PBEsol gives the (120) surface of LiY2AlB8 (Amm2) a specific surface energy of 2.1 J/m2.
r2SCAN gives WSiC2 (P6_3mc, hexagonal) a modulus of elasticity in shear of 180 GPa and a Young modulus of 448 GPa.
r2SCAN predicts that orthorhombic SrNbO3 has a cell volume per atom of 13 Å^3/atom. When it is measured, the volume is 13.07 Å³/atom (diffraction).
G0W0 with spin-orbit coupling predicts that TiSn3O8 (Pc) has a computed band-gap energy of 3.6 eV.
HSE06 gives Rb2PdGe2S6 (Immm, orthorhombic) a computed band-gap energy of 2.5 eV.
r2SCAN gives VOs3B4 (P-6m2, hexagonal) a heat of formation of -0.3 eV per atom.
HSE06 with spin-orbit coupling gives InGa7N8 (Cm, monoclinic) a conduction-band density of states mass md* on the n-type side of 0.20 mₑ and a computed smallest vertical gap relative to the band gap Eg of 0.00 eV.
HSE06 gives NdZr3F15 (R3m, rhombohedral) (remark: 4f levels left out) a computed minimum vertical gap between the valence and conduction bands of 8.38 eV and a computed SOC-corrected band gap of 8.31 eV.
r2SCAN gives the (10-11) facet of Y2MoRu3 (R-3m, rhombohedral) an E_vac − EF of 2.8 eV.
r2SCAN+U predicts that LaGdTi2O7 (P2_1, monoclinic) (remark: the magnetic order is undecided) has a net magnetization of 0.3 Bohr magnetons per atom.
r2SCAN+U predicts that Mg15CoO16 (P4/mmm) (remark: without scattering by spins) has a lattice thermal conductivity along the a axis at room temperature from the Boltzmann transport equation with r2SCAN+U of 35.20 W/m-K, a b-axis lattice thermal conductivity κl at room temperature from Boltzmann transport theory at the r²SCAN+U level of 35.20 W/m-K, a c-axis lattice thermal conductivity at room temperature from the Boltzmann transport equation with r2SCAN+U of 33.20 W/m-K, a phonon thermal conductivity κph in the direction where it is highest, from the Boltzmann equation with r2SCAN+U at room temperature of 35.20 W/m-K and an orientation-averaged κph at room temperature with all elements monoisotopic (Boltzmann transport, r2SCAN with a Hubbard U correction) of 36.44 W/m-K.
HSE06, on the structure from r2SCAN+rVV10 predicts that TeSeO4 (Cc, monoclinic) has a HSE06 electronic dielectric constant of 4.23.
r2SCAN gives Ca3LaO4 (R-3m, rhombohedral) a mass per unit volume of 4.59 g/cm³, an energy relative to competing phases of 46 meV atom⁻¹ and a density of states at the Fermi level of 0.15 per eV per atom.
r2SCAN gives orthorhombic MnCoGe a cell volume per atom of 13 Å^3/atom.
r2SCAN gives Cu6AlSi (P-6m2, hexagonal) a computed band-gap energy of 0.0 eV.
r2SCAN predicts that Pd5CuHg3 (Cmmm, orthorhombic) has a net magnetization of 0.0 Bohr magnetons per atom.
Meep, on r2SCAN with the gap of HSE06 predicts that BaCaMgTe3 (R3m, rhombohedral) has a metalens zone efficiency at 532 nm of 62 %.
Boltzmann equation in PET-MAD, on a structure that the potential relaxed and DFT didn't gives Pb4TiSn2TeO13 (P21) (temperature: 300) an average lattice thermal conductivity at room temperature from the Boltzmann transport equation with a machine-learned potential of 0.91 W/m-K, a κph at room temperature along the most thermally conductive direction, from the BTE using a machine learning potential (MLP) of 1.01 W/m-K, a lattice contribution to the thermal conductivity at room temperature, minimized over direction (Boltzmann equation, ML interatomic potential) of 0.85 W/m-K, a ratio of maximum to minimum directional lattice thermal conductivity at room temperature from the Boltzmann transport equation with a machine learning interatomic potential of 1.19, a Tr(κL)/3 of the isotope-pure crystal at room temperature from the phonon Boltzmann equation with an ML interatomic potential of 0.92 W/m-K and a mean relative phonon linewidth at room temperature (BTE, machine-learning potential) of 6.40 %.
PBEsol predicts that the (101) surface of YZrRu (Pnma) has a specific surface energy of 1.4 J/m2.
r2SCAN+U predicts that Cu3CoAl2O6 (P6_3/mcm, hexagonal) has a cell volume per atom of 10 Å^3/atom.
PBEsol predicts that Fe6Co2Sn (R-3, rhombohedral) has a ρph(300 K) along the most conductive axis of 6.22 uOhm cm, a mean spin polarisation of the phonon-limited current of 91 %, an abs(mean current spin polarization), e–ph scattering only of 91 % and a largest phonon-limited transport spin polarisation along any direction of 92 %.
r2SCAN gives Sr3HgHf2Zr2O12 (R-3, rhombohedral) a modulus of elasticity in shear of 85 GPa and a Young modulus of 219 GPa.
r2SCAN predicts that IrOs2Te6 (Pnma, orthorhombic) has a heat of formation of -0.2 eV per atom.
r2SCAN gives Ca3MgAl6O13 (R3m, rhombohedral) a modulus of elasticity in shear of 37 GPa and a Young modulus of 100 GPa.
r2SCAN+U gives hexagonal perovskite barium nickelate a computed minimum vertical gap between the valence and conduction bands of 2.00 eV and a computed SOC-corrected band gap of 1.94 eV.
G₀W₀@r2SCAN predicts that IrGe2 (Cmce, orthorhombic) (start: r²SCAN) has a G0W0 electron lifetime at 2 eV of 13.3 fs, an inelastic mean free path of electrons at 2 eV from one-shot GW of 6.4 nm, a G0W0 quasiparticle lifetime of holes 2 eV below the Fermi level of 10.0 fs, a hole λ_inel (2 eV, G₀W₀) of 3.3 nm and an inelastic mean free path of electrons at 5 eV from one-shot GW of 1.6 nm.
r2SCAN+rVV10 predicts that TlHoTe2 (R-3m, rhombohedral) (remark: 4f moments left out) has a net magnetization of 0.0 Bohr magnetons per atom.
r2SCAN predicts that HfTaNb2 (Fm-3m, cubic) has a net magnetization of 0.0 Bohr magnetons per atom.
r2SCAN gives ScTa2N3 (R-3m) a cell volume per atom of 11 Å^3/atom.
r2SCAN predicts that BaPd4Sb3 (Cmcm, orthorhombic) has a net magnetization of 0.0 Bohr magnetons per atom.
r2SCAN gives PdAs2 (Pa-3) an electrical resistivity at 300 K of 25 uOhm cm.
r2SCAN predicts that Be2PN3 (Cmc21) (temperature: 300) has a lattice thermal conductivity κL in the c direction at room temperature from the phonon BTE with the r2SCAN functional of 137.37 W/m-K.